Crystal	Symmetry	Theory	Mean high-frequency relative permittivity	Long-wavelength refractive index n∞ averaged over polarisation directions	observed
WS2	P63/mmc	PBE+D3(BJ)	11.63	3.410	refractive index 2.44 (layered, uniaxial, at 1550 nm, along c, spectroscopic ellipsometry); WS2 (3R, R3m): electronic permittivity 19 (in the basal plane, 298 K, derived from reflectance at 0.83 um)